Computed values

Nb1 S4 Sn1, 2D form, +1.5% uniaxial strain in its plane, at right angles to a shortest lattice vector, other dimensions held by RPBE => density of states within about 0.2 eV of the Fermi level 0.454 states/eV per atom
Nb2 Ru2 Ta1 W1 (P4mm, #99), +0.75% biaxial strain in the (110) plane by GGA-PBEsol => density of states within about 0.2 eV of the Fermi level 0.841 states/eV per atom, energy relative to the unstrained cell 1.870 meV/atom, mean in-plane stress, positive in tension 2.681 GPa
In3GaSe4 (Cmmm) by r²SCAN => density of states within about 0.2 eV of the Fermi level 0.360 states/eV per atom
TaW3Ag (Cm), +2% uniaxial strain along [001], other dimensions held by r²SCAN (remark: doubtful: the average over energy may be far from the value at the Fermi level itself, and can even change the other way) => density of states within about 0.2 eV of the Fermi level 0.629 states/eV per atom
Cd1 Se2 Si1 (P-6m2, #187) by rev-vdW-DF2 => density of states within about 0.2 eV of the Fermi level 0.253 states/eV per atom
Bi3 In1 Tl2 (P-3m1, #164) by GGA-PBEsol => density of states within about 0.2 eV of the Fermi level 0.535 states/eV per atom
Ag1 Mo1 (P-6m2, #187) by LDA => density of states within about 0.2 eV of the Fermi level 0.733 states/eV per atom, mean Fermi velocity 5.942 10⁵ m/s
bismuth oxytelluride (R-3m, #166) by PBE+D3(BJ) => density of states within about 0.2 eV of the Fermi level 0.170 states/eV per atom
L12 Pt3Cd by AM05 => density of states within about 0.2 eV of the Fermi level 1.009 states/eV per atom
Pt1 S6 Sn1 Ta1 (P3m1, #156) by rev-vdW-DF2 => density of states within about 0.2 eV of the Fermi level 0.237 states/eV per atom
Cl3 Hg1 K1 (Pm-3m, #221), at 0.5 GPa by RPBE => density of states within about 0.2 eV of the Fermi level 0.025 states/eV per atom
rutile niobium dioxide by GGA-PBEsol => density of states within about 0.2 eV of the Fermi level 0.496 states/eV per atom
Ag1 Ga6 Ir1 (P-6m2, #187), at 6 GPa by GGA-PBEsol => density of states within about 0.2 eV of the Fermi level 0.382 states/eV per atom
Ag1 Au1 Pt2 (P2/m, #10), +5.4% shear strain between [010] and [001] by LDA => density of states within about 0.2 eV of the Fermi level 0.480 states/eV per atom, energy relative to the unstrained cell 7.461 meV/atom, shear stress 2.870 GPa
Mn3RhN (Pm-3m) by GGA-PBEsol (remark: doubtful) => density of states within about 0.2 eV of the Fermi level 1.293 states/eV per atom, Drude plasma energy (mean over directions) 5.116 eV, resistivity times mean free path, ρλ (mean over directions) 5.839 10⁻¹⁶ Ω m²
Heusler LuCu2In by r²SCAN => density of states within about 0.2 eV of the Fermi level 0.322 states/eV per atom, mean Fermi velocity 7.550 10⁵ m/s
Sb2 Se2 Te1 (R3m, #160), on the lattice of Ga2Se2Te by rev-vdW-DF2 => density of states within about 0.2 eV of the Fermi level 0.212 states/eV per atom
TaSiC2 (Pmm2) by GGA-PBEsol => density of states within about 0.2 eV of the Fermi level 0.363 states/eV per atom
Cu1 F1 Ge1 P1 (P4/mmm, #123) by PBE+D3(BJ) => density of states within about 0.2 eV of the Fermi level 0.164 states/eV per atom, mean Fermi velocity 10.85 10⁵ m/s
Ge1 Pt6 Si2 (P-6, #174), +2% uniaxial strain along [0001] by LDA => density of states within about 0.2 eV of the Fermi level 0.220 states/eV per atom
lanthanum bismuthide (Fm-3m, #225), on the lattice of LaSb by GGA-PBEsol => density of states within about 0.2 eV of the Fermi level 0.164 states/eV per atom, mean Fermi velocity 5.480 10⁵ m/s, shear modulus (Hill average) 30.87 GPa, Young's modulus (Hill average) 80.07 GPa, elastic constant C11 167.0 GPa, elastic constant C12 14.95 GPa
FeB-type titanium monoboride by LDA => density of states within about 0.2 eV of the Fermi level 0.509 states/eV per atom
Na1 Ru3 Si2 (P6/mmm, #191) by PW91 => density of states within about 0.2 eV of the Fermi level 0.998 states/eV per atom, spin polarisation near the Fermi level -3.65 %, largest spin moment on one atom 0.408 μB
tetragonal CuMnAs (P4/nmm, #129) by GGA-PBEsol => density of states within about 0.2 eV of the Fermi level 0.286 states/eV per atom, largest spin moment on one atom 3.291 μB [experimental value: CuMnAs (tetragonal Cu2Sb type, P4/nmm): ordered moment 3.6 μB (film, for Mn, 300 K, neutron diffraction)]